[PET-OMat-S (machine-learned potential)] In5N3As2 in C2, #5: Debye temperature derived from elastic moduli = 292.7 K
[optPBE-vdW] C4H4AlI3N2 in P-1, #2 (remark: doubtful): direction-averaged hole mass mh (harmonic mean) = 2.381 m_0
[PBEsol] ScRhGaAl4 in P4/mmm: elastic constant C33 = 199.2 GPa, elastic constant C44 = 69.44 GPa, Poisson's ratio (Voigt–Reuss–Hill average) = 0.240, speed of sound (longitudinal, polycrystalline) = 6.496 km/s, transverse elastic wave velocity in the polycrystal = 3.801 km/s, Debye temperature derived from elastic moduli = 492.1 K
[PBEsol] Sc3Ni2Zn in P4/mmm, #123: mass density = 5.446 g/cm^3, ⟨dNN⟩ = 2.731 Å, lattice constant a = 3.180 Å, c-axis lattice parameter = 9.578 Å, average distance from the Ni site to its 8 nearest neighbors = 2.715 Å
[TASK] Ca3MgFe2O9 in P-3m1, #164: net spin moment = 0.00 μ_B/atom
[PBEsol] FeAgO4 in I-4, #82, (100)-plane biaxial strain: +1.6%, cell clamped out of plane: net spin moment = 0.17 μ_B/atom
[LDA] YNiSb in F-43m, +0.8% biaxial strain in the (001) plane (remark: doubtful: the gap is so narrow that the bands may be inverted): electron effective mass m* = 0.76 m_0
[HSE06] Ca3SiN3 in R-3, #148: mass density = 2.933 g/cm^3, ⟨dNN⟩ = 2.042 Å, lattice constant a = 9.057 Å, c-axis lattice parameter = 9.102 Å, average distance from the Ca site to its 5 nearest neighbors = 2.491 Å
[r2SCAN] Sr2BiTaO6 in Fm-3m: electron effective mass m* = 0.63 m_0
[r2SCAN] Pb2SnCdTe4 in R-3m, #166: average volume per atom = 32.4 A^3/atom
[PBEsol] KPbF3 in Pm-3m, #221 (remark: doubtful): lowest Γ-point phonon frequency excluding acoustic modes (imaginary reported as negative) = -156.3 cm^-1, direction-averaged optical dielectric constant = 2.831, direction-averaged n(0) = 1.683
[HLE17] AlB3P3As in Cm, #8: direction-averaged hole mass mh (harmonic mean) = 0.385 m_0
[evGW@r²SCAN] Li2CdTe2 in P2_1/m, #11: calculated band-gap energy = 1.86 eV
[CHGNet 0.3.0 (machine-learned potential)] face-centered cubic Sb: average volume per atom = 27.5 A^3/atom [measured: volume = 24.49 Å³/atom (diffraction)]
[mBJ] CdZrF6 in Cmme, #67 (remark: doubtful): electron effective mass m* = 8.89 m_0
[CHGNet 0.3.0 (machine-learned potential)] PtSi2 in Pnnm: compression modulus = 160 GPa